| compound | symmetry | system | expt. | functional | remark | ω_max(Γ) [cm-1] |
|---|---|---|---|---|---|---|
| RuPt | P4/mmm | - | - | r2SCAN | without LO-TO splitting | 205 |
| Ca2FeO3 | P-3m1 | - | - | r2SCAN | without LO-TO splitting | 518 |
| TiNb2Mo3 | Cmm2 | (100) in-plane biaxial strain of +3.6%, no out-of-plane cell relaxation | - | r2SCAN | without LO-TO splitting | 214 |
| Be2SSe | P-4m2 | - | - | PBEsol | without LO-TO splitting | 634 |
| rhombohedral BaTiO3 | R3m | - | highest zone-centre phonon 522 cm⁻¹ (single crystal, Raman scattering) | LDA | without LO-TO splitting | 512 |
| Nb4Ir4Ga2BiSb | I-4 | - | - | HSEsol | without LO-TO splitting | 267 |
| Cd2Zn3Te5 | I-4m2 | - | - | MACE-MPA-0 (machine-learned potential) | without LO-TO splitting | 178 |
| GaAl6BN8 | P-4m2 | - | - | PET-OMat-S (machine-learned potential) | without LO-TO splitting | 807 |